SevenNet-l3i5 (machine-learned potential) gives CdPd [P4/mmm] a volume per atom of 17.6 Å3/atom. Experiment gives CdPd (P4/mmm) a volume of 16.64 Å³/atom (diffraction).

PBEsol predicts that AlP2 [P6/mmm] has a basal-plane resistivity scaling figure of merit (ρ_0λ) of 4.697 10⁻¹⁶ Ω m² and a ρ_0λ along c of 6.436 10⁻¹⁶ Ω m².